Calculated properties

Formula & Symmetry & System & expt. & Method & Remark & Result \\
\hline
Ge3SeTe2 & Immm & - & - & PET-OMAD-S (machine-learned potential) & - & B0 57 GPa \\
Ag2CuSbSe4 & Pmm2, No. 25 & - & - & PBEsol & - & volume per atom 25 Å³ per atom \\
Pd2ScTe3 & P-3m1, No. 164 & - & - & MACE-MPA-0 (machine-learned potential) & - & enthalpy of formation -0.6 eV per atom \\
SrCu2O2 & I4_1/amd, No. 141 & under biaxial strain of +1.5% in the (110) plane, other dimensions fixed & unstrained SrCu2O2 (I41/amd): band gap 3.3 eV & HSE06 & - & theoretical lowest direct band-gap energy E_dir 3.273 eV \\
NbTa5Mo6 & Immm, No. 71 & external pressure of 3 GPa & - & r²SCAN & - & maximum first-shell Nb–neighbour separation r_max 2.772 angstrom; relative change in volume ΔV/V0 -1.232 % \\
NbMo2SiC4 & P3m1, No. 156 & 40% unlike-species pairs, P3m1 ordering & - & PET-OMat-S (machine-learned potential) & - & energy relative to the P3m1 ordering with 20% unlike pairs -6.380 meV atom⁻¹ \\
ordered In0.25Ga0.75P0.25As0.5Sb0.25 & P1, No. 1 & - & - & PBEsol & - & enthalpy of formation -0.2 eV per atom \\
TiVGe & I4/mmm, No. 139 & - & - & r²SCAN & - & volume per atom 15 Å³ per atom \\
TiNiAl & P63/mmc & - & - & PBEsol & - & density of states within about 0.2 eV of the Fermi energy 0.734 states/eV per atom \\
TiPt2Al & P4/mmm, No. 123 & - & - & LAK & doubtful: it includes the strain energy of another functional's geometry & enthalpy of formation -1.0 eV per atom \\
CO2-III & - & external pressure of 6 GPa & - & HSE06+D3 & - & theoretical lowest direct band-gap energy E_dir 9.331 eV \\
ReFeRhGe & F-43m, No. 216 & - & - & r²SCAN & doubtful & enthalpy of formation 0.2 eV per atom \\
CaNi2O3 & Pmmn & on the lattice of CaCu2O3 & - & r²SCAN & - & mean NN distance 1.911 angstrom; average nearest-neighbor distance at the 4-coordinate Ni site 1.937 angstrom \\
Ba4Nb2O9 & P6_3/m, No. 176 & - & - & HSE06 & - & enthalpy of formation -3.0 eV per atom \\
YLuC3N6 & Cm, No. 8 & - & - & PBEsol & - & strong optical absorption onset E_onset at 10 μm⁻¹ 3.698 eV; reflectance R at λ = 589 nm 17.77 %; refractive index at 589 nm 2.458; k at 589 nm 0.000; refractive index at 193 nm 1.937; k at 193 nm 1.641 \\
ordered Sn0.125Si0.875C & R3m, No. 160 & -1% (0001) biaxial strain & - & GFN1-xTB (tight binding) & - & theoretical Eg 1.7 eV \\